Simulation summary

PBEsol predicts that Li<sub>8</sub>P<sub>2</sub>BrCl (P2/m) has a unit cell dimension a of 7.289 Å, a cell parameter along the b axis of 4.210 Å and a lattice constant c of 7.574 Å.
PBEsol predicts that TlCu<sub>2</sub>Te<sub>2</sub> (I4/mmm) has a unit cell dimension a of 3.915 Å and a lattice constant c of 15.33 Å. As measured, it has c = 15.21 Å (single crystal, single-crystal X-ray diffraction).
r2SCAN gives Al<sub>5</sub>GaN<sub>3</sub>As<sub>3</sub> (P3m1) a unit cell dimension a of 3.556 Å and a lattice constant c of 17.47 Å.
PBE gives Ag substituting for In (next to 9 Ta) in Ta6In5 (P63/mmc) (1 in 20) a unit cell dimension a of 9.447 Å, a lattice constant c of 5.707 Å, a ⟨d<sub>NN</sub>⟩ (dopant site, 9-fold coordination) of 2.978 Å and a ΔV<sub>atom</sub>/V<sub>atom</sub> of -0.260 %.
r2SCAN gives N replacing O (site 6 of 10) in VTa<sub>3</sub>O<sub>10</sub> (Pm) (with 10% nitrogen) (remark: doubtful) a unit cell dimension a of 3.936 Å and a ΔV<sub>atom</sub>/V<sub>atom</sub> of 1.367 %.
PBE predicts that ZrHf<sub>3</sub>C<sub>4</sub> (R-3m) has a unit cell dimension a of 3.302 Å and a lattice constant c of 32.35 Å.
r2SCAN predicts that Na<sub>6</sub>O<sub>2</sub>BrCl (Fm-3m) has a unit cell dimension a of 8.990 Å.
r2SCAN predicts that Sr replacing K (14-fold site) in glaserite-type Cr<sub>2</sub>NaK<sub>3</sub>O<sub>8</sub> (1 out of 6) has a unit cell dimension a of 5.791 Å, a lattice constant c of 7.413 Å, a mean shortest interatomic distance from the doping site of 2.414 Å and a ΔV<sub>atom</sub>/V<sub>atom</sub> of -2.050 %.
PBE+D3(BJ) gives Ga2SeS (R3m) a unit cell dimension a of 3.696 Å and a lattice constant c of 23.49 Å.
LDA gives In replacing Sn in a sheet of SnSb<sub>2</sub>Te<sub>4</sub> (1 out of 4) a unit cell dimension a of 4.264 Å, a z<sub>max</sub> − z<sub>min</sub> of the atomic positions of 10.94 Å, a ⟨d<sub>NN</sub>⟩ (dopant site, 6-fold coordination) of 3.055 Å and a ΔA<sub>atom</sub>/A<sub>atom</sub> of 0.017 %.
PBE gives Ga replacing Pb in SnPbSTe (R3m) (with 25% gallium) a unit cell dimension a of 4.355 Å, a lattice constant c of 21.30 Å, a ⟨d<sub>NN</sub>⟩ (dopant site, 6-fold coordination) of 2.952 Å and a ΔV<sub>atom</sub>/V<sub>atom</sub> of -2.378 %.
PBE gives Bi replacing Sn in ζ′-SnAu<sub>5</sub> (1 out of 4) a unit cell dimension a of 5.208 Å, a lattice constant c of 14.77 Å, a ⟨d<sub>NN</sub>⟩ (dopant site, 12-fold coordination) of 3.062 Å and a ΔV<sub>atom</sub>/V<sub>atom</sub> of 1.220 %.
PBE+D3(BJ) gives P replacing Se in HfSe<sub>2</sub> (P-3m1) (5.56% P-doped, under -3% (0001) epitaxial strain) a unit cell dimension a of 3.604 Å, a lattice constant c of 6.091 Å, a ⟨d<sub>NN</sub>⟩ (dopant site, 3-fold coordination) of 2.526 Å and a ΔV<sub>atom</sub>/V<sub>atom</sub> of -0.718 %.
PBEsol gives In<sub>3</sub>Sc<sub>4</sub>N<sub>7</sub> (Cm) a unit cell dimension a of 5.595 Å, a cell parameter along the b axis of 3.230 Å and a lattice constant c of 18.34 Å.
PBE predicts that Al replacing Si (next to 2 Pd, 4 Pt and 2 Si) in PdPt<sub>3</sub>GeSi<sub>3</sub> (Pm) (with 16.7% aluminum) has a unit cell dimension a of 5.665 Å, a cell parameter along the b axis of 3.628 Å, a lattice constant c of 6.116 Å, a ⟨d<sub>NN</sub>⟩ (dopant site, 8-fold coordination) of 2.651 Å and a ΔV<sub>atom</sub>/V<sub>atom</sub> of 0.234 %.
PBEsol gives Sn<sub>2</sub>CuAu (P3m1) a unit cell dimension a of 4.229 Å and a lattice constant c of 15.74 Å.
PBEsol gives a (110) film of MnRh (about 8 Å thick) a unit cell dimension a of 2.988 Å, a cell parameter along the b axis of 4.225 Å, a mean distance to the closest neighbouring atom of 2.526 Å and a z<sub>max</sub> − z<sub>min</sub> of the atomic positions of 6.459 Å.
PBE gives Al replacing Be in antifluorite Be<sub>2</sub>B (Fm-3m) (1 out of 32) a unit cell dimension a of 4.601 Å, a ⟨d<sub>NN</sub>⟩ (dopant site, 4-fold coordination) of 2.076 Å and a ΔV<sub>atom</sub>/V<sub>atom</sub> of 2.005 %.
r2SCAN predicts that HgKAs (P6<sub>3</sub>/mmc) has a unit cell dimension a of 4.559 Å, a lattice constant c of 9.954 Å, a density ρ of 5.830 g/cc, a mean distance to the closest neighbouring atom of 2.962 Å and a minimum interatomic distance of 2.632 Å. Experimentally, it has a = 4.506, c = 9.976 Å (diffraction).
PBE+D3(BJ) predicts that InSb<sub>3</sub>Se<sub>3</sub>Te<sub>3</sub> (R3m) has a unit cell dimension a of 4.157 Å and a lattice constant c of 56.95 Å.
PBEsol gives Cd replacing In (site 4 of 4) in AlIn<sub>2</sub>Sb<sub>3</sub> (P3m1) (1 out of 12) a unit cell dimension a of 4.495 Å, a lattice constant c of 22.36 Å, a ⟨d<sub>NN</sub>⟩ (dopant site, 4-fold coordination) of 2.755 Å and a ΔV<sub>atom</sub>/V<sub>atom</sub> of -0.445 %.
LDA gives O replacing N (site 3 of 4) in Zr<sub>2</sub>Hf<sub>5</sub>N<sub>7</sub> (Immm) (with 7.14% oxygen) a unit cell dimension a of 3.167 Å, a cell parameter along the b axis of 4.484 Å, a lattice constant c of 22.23 Å, a ⟨d<sub>NN</sub>⟩ (dopant site, 6-fold coordination) of 2.311 Å and a ΔV<sub>atom</sub>/V<sub>atom</sub> of 0.068 %.
PBEsol predicts that Al<sub>2</sub>ScN<sub>3</sub> (P3m1) has a unit cell dimension a of 3.193 Å and a lattice constant c of 7.953 Å.
PBEsol gives PbSiC<sub>2</sub> (P3m1) a unit cell dimension a of 3.389 Å and a lattice constant c of 16.88 Å.